Zr$_5$Co$_4$Zn in #123 by r²SCAN → maximum spin moment within an atomic sphere 1.56 μ_B
caledonite (Pb$_5$Cu$_2$(CO$_3$)(SO$_4$)$_3$(OH)$_6$) by r2SCAN+U+rVV10 → maximum spin moment within an atomic sphere 0.73 μ_B, mean spin splitting ⟨ΔE$_s$⟩ of the filled bands (topmost 1 eV) 0.003 eV, avg. spin splitting (CBM to CBM + 1 eV) 0.001 eV, stabilization energy of the best altermagnetic state over the best competing magnetic state 0.0 meV per magnetic atom
MoCr4 in I4/m by r²SCAN → maximum spin moment within an atomic sphere 2.32 μ_B, stabilization energy of the best altermagnetic state over the best competing magnetic state -325 meV per magnetic atom
iseite (Mn$_2$Mo$_3$O$_8$) by r2SCAN+U → maximum spin moment within an atomic sphere 4.17 μ_B, mean spin splitting ⟨ΔE$_s$⟩ of the filled bands (topmost 1 eV) 0.007 eV, avg. spin splitting (CBM to CBM + 1 eV) 0.002 eV, stabilization energy of the best altermagnetic state over the best competing magnetic state 0.0 meV per magnetic atom; vs measured: ordered moment = 4.2 μB (for Mn, with the two Mn sites' moments constrained to be equal, at 2 K, by neutron diffraction, on a powder)
Li3GdP2 in P-3m1 by r²SCAN → maximum spin moment within an atomic sphere 7.01 μ_B
K$_3$FeAs$_2$ in #72 by r2SCAN+rVV10 → maximum spin moment within an atomic sphere 3.36 μ_B
Fr$_2$WI$_6$ in #225 by r2SCAN+U+rVV10 → maximum spin moment within an atomic sphere 1.60 μ_B
CaCuO$_2$ in #62 by r2SCAN+U → maximum spin moment within an atomic sphere 0.61 μ_B, mean spin splitting ⟨ΔE$_s$⟩ of the filled bands (topmost 1 eV) 0.023 eV, avg. spin splitting (CBM to CBM + 1 eV) 0.007 eV, stabilization energy of the best altermagnetic state over the best competing magnetic state 0.8 meV per magnetic atom; vs measured: CaCuO2 (P4/mmm): ordered moment = 0.51 μB (for Cu)
Ce$_2$Cu$_2$Cd in #12 by r²SCAN → maximum spin moment within an atomic sphere 1.01 μ_B
Li3NpS4 in P2/c by r²SCAN → maximum spin moment within an atomic sphere 2.35 μ_B
Rb$_4$OsN$_3$ in #2 by r2SCAN+rVV10 → maximum spin moment within an atomic sphere 0.23 μ_B
Mn$_3$Au$_7$ in #12 by r²SCAN → maximum spin moment within an atomic sphere 4.36 μ_B
Mn$_5$Ga$_6$ in #12 by r²SCAN → maximum spin moment within an atomic sphere 3.54 μ_B
Sr$_2$NiNpS$_5$ in #36 by r²SCAN → maximum spin moment within an atomic sphere 2.92 μ_B, stabilization energy of the best altermagnetic state over the best competing magnetic state -23 meV per magnetic atom
Mn$_2$TeS$_6$ in #12 by r2SCAN+rVV10 → maximum spin moment within an atomic sphere 2.94 μ_B
CoGe13Si17P in P1 by r²SCAN → maximum spin moment within an atomic sphere 1.36 μ_B
NaV(HPO$_4$)$_2$ in #15 by r2SCAN+U → maximum spin moment within an atomic sphere 1.55 μ_B
ScCrTe$_4$ in #74 by r2SCAN+rVV10 → maximum spin moment within an atomic sphere 3.05 μ_B, stabilization energy of the best altermagnetic state over the best competing magnetic state -60 meV per magnetic atom
Mn$_5$Al$_8$ in #217 by r²SCAN → maximum spin moment within an atomic sphere 3.21 μ_B, stabilization energy of the best altermagnetic state over the best competing magnetic state -76 meV per magnetic atom
MgFeGaO$_4$ in #74 by r2SCAN+U → maximum spin moment within an atomic sphere 4.03 μ_B, stabilization energy of the best altermagnetic state over the best competing magnetic state -18 meV per magnetic atom
ordered Ti$_2$In$_{0.5}$Al$_{0.5}$ in #12 by r²SCAN → maximum spin moment within an atomic sphere 0.73 μ_B
V$_4$Cr$_3$Fe$_2$ in #164 by r²SCAN → maximum spin moment within an atomic sphere 2.28 μ_B
BiCrSe2 in R-3m by r2SCAN+rVV10 → maximum spin moment within an atomic sphere 2.85 μ_B
MoCr$_3$Rh$_4$ in #139 by r²SCAN → maximum spin moment within an atomic sphere 2.94 μ_B